When YZn₆Sb (space group P4/mmm, No. 123) is calculated with PBEsol, the calculated energy band gap is 0.00 eV. We ran r2SCAN on α′-Ag₃In (space group Pm-3m, No. 221) (uniaxial strain ε = +1% along [111]) and found that its calculated energy band gap is 0.00 eV. We ran AM05 on TiSiC₂ (space group P3m1, No. 156) (uniaxial strain ε = -3% along [0001]) and found that its calculated energy band gap is 1.05 eV. We ran r2SCAN+SOC on ZrCu₂Zn (space group Fm-3m, No. 225) and found that its calculated energy band gap is 0.00 eV. We ran rSCAN on YZrZn₄ (space group F-43m, No. 216) and found that its calculated energy band gap is 0.00 eV. When CO₂ (space group C2, No. 5) (-1% (001) biaxial strain) is calculated with PBEsol, the calculated energy band gap is 7.72 eV. We ran r2SCAN on Sc3As2S (space group P-3m1) (+3.6% biaxial strain in the (0001) plane) and found that its calculated energy band gap is 0.00 eV. When Ir2CuZn4 (space group Cmmm) is calculated with r2SCAN, the calculated energy band gap is 0.00 eV. We ran HSEsol on TiSeTe (space group F-43m, No. 216) and found that its calculated energy band gap is 0.00 eV. We ran r2SCAN on Zr₂CuSn (space group P4/mmm, No. 123) (with the lattice vectors of Ti₂CuSn) and found that its calculated energy band gap is 0.00 eV. We ran HSE06 on Ta₂GaC (space group R3m, No. 160) and found that its calculated energy band gap is 0.00 eV. We ran HSE12 on V₅Cu (space group P2/m, No. 10) and found that its calculated energy band gap is 0.00 eV. We ran HSE06 on Nb₂RuAg (space group P4/mmm, No. 123) and found that its calculated energy band gap is 0.00 eV. When ordered Ge₀.₅Si₀.₅C (space group R3m, No. 160) (uniaxial strain ε = +1% along [0001]) is calculated with SCAN, the calculated energy band gap is 0.56 eV. We ran r2SCAN+rVV10 on ordered Sc₀.₂₅In₀.₅Al₀.₂₅N (space group Amm2, No. 38) (under an applied pressure of 10 GPa) and found that its calculated energy band gap is 1.84 eV. We ran HSE06 on CoAlSb (space group F-43m) and found that its calculated energy band gap is 0.00 eV. When In₃PAsSb (space group Cm, No. 8) is calculated with HSE06, the calculated energy band gap is 0.39 eV. We ran PBEsol on Pd4ZnCuAl2 (space group Cmmm) and found that its calculated energy band gap is 0.00 eV. We ran SG4 on Pb₅Au₂O₈ (space group I4/mmm, No. 139) and found that its calculated energy band gap is 0.00 eV. When AgCr₄NiTe₈ (space group F-43m, No. 216) is calculated with HSE06 (remark: doubtful), the calculated energy band gap is 0.00 eV. We ran PBEsol on Ruddlesden-Popper Sr2TiO4 (space group I4/mmm) (+4.5% shear strain between [100] and [001]) and found that its calculated energy band gap is 1.99 eV. When unstrained Sr2TiO4 (I4/mmm) is measured, the band gap is 3.52 eV (powder, 295 K, diffuse reflectance). We ran HSE06 on ScYAl₂N₄ (space group P2/m, No. 10) and found that its calculated energy band gap is 1.75 eV. We ran HSE06 on LaAuS₂ (space group Pnnm, No. 58) and found that its calculated energy band gap is 2.43 eV. When In₃GaAsN₂Sb (space group Cm, No. 8) is calculated with HSE06, the calculated energy band gap is 0.00 eV.